With r2SCAN+rVV10, we obtain for Br5Nb (P-1) a volume of 31 A^3/atom. As measured, it has a volume of 30.28 Å³/atom (215 K, diffraction). Calculations on CaMg2MnSe4 (I4/mmm) with r²SCAN yield a volume of 22 A^3/atom.